Computed values

formula  space group  system  functional  result  measured
α-Sn  Fd-3m  -  PBEsol  cell length a 6.537 Å; density 5.645 g/cc; average nearest-neighbour interatomic distance 2.831 Å  a = 6.489 Å (alpha), density 5.75 g/cm³ (grey, diamond, 298 K)
cubic AlP  -  uniaxially strained by +1% along [111]  PBEsol  cell length a 5.487 Å; density 2.331 g/cc; average nearest-neighbour interatomic distance 2.373 Å; shortest Al–X distance (X in the first shell) 2.373 Å; longest Al bond length in the first coordination shell 2.383 Å; average lateral strain -0.218 %  unstrained AlP (F-43m): a = 5.467 Å, density 2.42 g/cm³
LiMgAs  F-43m  at 20 GPa  PBEsol  cell length a 5.672 Å; density 3.864 g/cc; average nearest-neighbour interatomic distance 2.456 Å; shortest As–X distance (X in the first shell) 2.456 Å; longest As bond length in the first coordination shell 2.456 Å; volume change -22.04 %  LiMgAs (antifluorite type, F-43m) at ambient pressure: a = 6.222 Å
Ti$_2$RuCu  P4mm  -  r2SCAN  cell length a 3.163 Å; c-axis lattice parameter 5.753 Å; density 7.511 g/cc; average nearest-neighbour interatomic distance 2.575 Å  -
ZnSiN$_2$  P3m1  under 4.5 GPa  PBEsol  cell length a 3.019 Å; c-axis lattice parameter 5.175 Å; density 4.939 g/cc; average nearest-neighbour interatomic distance 1.771 Å; shortest N–X distance (X in the first shell) 1.647 Å; longest N bond length in the first coordination shell 2.054 Å  -
hexagonal InGaO$_3$  P6$_3$/mmc  under 3 GPa  PBEsol  cell length a 3.312 Å; c-axis lattice parameter 12.00 Å; density 6.775 g/cc; average nearest-neighbour interatomic distance 1.981 Å; shortest O–X distance (X in the first shell) 1.912 Å; longest O bond length in the first coordination shell 2.181 Å  InGaO3 (P63/mmc) at ambient pressure: a = 3.31, c = 12.039 Å (database record of J. Inorg. Nucl. Chem. 30)
wurtzite InSb  -  -  PBEsol  cell length a 4.599 Å; c-axis lattice parameter 7.566 Å; density 5.670 g/cc; average nearest-neighbour interatomic distance 2.821 Å  InSb (F-43m): density 5.78 g/cm³ (300 K); InSb (P63mc): a = 4.571, c = 7.522 Å (nanostructure, X-ray diffraction)
NaCl-type HfC  -  -  PBEsol  cell length a 4.607 Å; density 12.94 g/cc; average nearest-neighbour interatomic distance 2.303 Å; shortest Hf–X distance (X in the first shell) 2.303 Å; longest Hf bond length in the first coordination shell 2.303 Å  a = 4.636 Å (B1 (NaCl), MC_x), density 12.3 g/cm³ (fcc)